Benchmark for KRuO4 (I41/a)

Curie-Weiss temperature
- expt.: -77 K (from the magnetic susceptibility, on a powder)
- calculated, DFT-r2SCAN: -36 K

Néel temperature
- expt.: 22.4 K
- calculated, DFT-r2SCAN: 24 K

Lattice constant a
- expt.: 5.611 Å (280 K, neutron powder diffraction)
- expt.: 5.61 Å (scheelite)
- calculated, DFT-r2SCAN: 5.636 Å
- calculated, DFT-PBE: 5.742 Å
- calculated, DFT-PBEsol: 5.628 Å